crystal & symmetry & observed & functional & remark & theoretical band gap [eV] \\
\hline
Ba$_2$Sn$_3$S$_8$ & C2/m, no. 12 & - & r2SCAN+rVV10 & - & 1.37 \\
Li$_2$SiO$_3$ & Cmc2$_1$, no. 36 & - & TASK & - & 7.82 \\
PbAu$_3$O$_6$ & C2/m, no. 12 & - & hybrid DFT (HSE06) & - & 0.37 \\
InSe$_3$ & P1, no. 1 & - & HSE06+D3 & - & 1.45 \\
Ba$_2$YInSe$_5$ & Cmc2$_1$, no. 36 & band gap = 2.31 eV (powder, diffuse reflectance) & r2SCAN+rVV10 & - & 1.58 \\
Sc4Hf3O12 & P-1 & - & hybrid DFT (HSE06) & - & 5.99 \\
Mg$_3$MoN$_4$ & Pmn2$_1$, no. 31 & - & DD-r2SCANH with spin-orbit coupling & - & 4.91 \\
KNbO(P$_2$O$_7$) & P2$_1$/c, no. 14 & - & an optimally tuned hybrid with spin-orbit coupling & - & 7.32 \\
Ti$_3$CO$_2$ & Fddd, no. 70 & - & DFT (r2SCAN) & - & 0.00 \\
CsErZnTe$_3$ & Cmcm, no. 63 & band gap = 2.12 eV (orthorhombic, approximate) & HSEsol & 4f levels left out & 2.01 \\
SrZn$_3$O$_4$ & Cm, no. 8 & - & DD-r2SCANH with spin-orbit coupling & - & 4.19 \\
orthorhombic ZnSiN2 & Pna21 & - & G0W0 with spin-orbit coupling & - & 5.20 \\
SnSe$_5$ & C2/m, no. 12 & - & hybrid DFT (HSE06) & - & 1.07 \\
RaGa$_2$O$_4$ & P6$_3$, no. 173 & - & hybrid DFT (HSE06) & - & 4.60 \\
Sc$_6$OsO$_{12}$ & R-3, no. 148 & - & DFT (r2SCAN) & - & 0.16 \\
Th$_6$Cd$_{23}$ & Fm-3m, no. 225 & - & DFT (r2SCAN) & - & 0.00 \\
1T-ZrTe$_2$ & P-3m1, no. 164 & - & optB86b-vdW & - & 0.00 \\
K$_2$PtSe$_2$ & Immm, no. 71 & - & hybrid DFT (HSE06) & - & 2.00 \\
Cu$_2$BeSnSe$_4$ & I-4, no. 82 & - & DD-r2SCANH with spin-orbit coupling & - & 1.00 \\
Ag$_2$InGaTe$_4$ & I-4, no. 82 & AgGa0.5In0.5Te2 (alloy, I-42d): band gap = 1.14 eV (film, optical absorption) & hybrid DFT (HSE06) & - & 1.08 \\
Sc$_2$SnTe$_4$ & Pnma, no. 62 & - & hybrid DFT (HSE06) & - & 1.08 \\
Pr$_6$MoO$_{12}$ & R-3, no. 148 & - & hybrid DFT (HSE06) & 4f levels left out & 3.46 \\
RbSb2Se4 & P-1 & - & hybrid DFT (HSE06) & - & 1.58 \\
Ba$_4$P$_2$O & Cmce, no. 64 & - & hybrid DFT (HSE06) & - & 1.63 \\
CuPt-ordered Ga2AsP & R3m & Ga2AsP (alloy, F-43m): band gap = 2.0 eV (300 K) & hybrid DFT (HSE06) & - & 1.81 \\
SrMg$_2$Au$_4$ & I4/mmm, no. 139 & - & DFT (r2SCAN) & - & 0.00 \\
orthorhombic ZnSnN$_2$ & Pna2$_1$, no. 33 & - & hybrid DFT (HSE06) & - & 1.36 \\
CuZn$_2$AlS$_4$ & I-42m, no. 121 & - & DD-r2SCANH with spin-orbit coupling & - & 3.58 \\
Ti2NiBe3 & R-3m & - & DFT (r2SCAN) & - & 0.00 \\
SrY$_2$S$_4$ & Pnma, no. 62 & band gap = 3.1 eV (orthorhombic) & DFT (r2SCAN) & - & 2.23 \\
MgHg3S4 & P-43m & - & DD-r2SCANH with spin-orbit coupling & - & 1.53 \\
CdAlSbTe & R3m, no. 160 & - & DD-RSH-CAM with spin-orbit coupling & - & 1.72 \\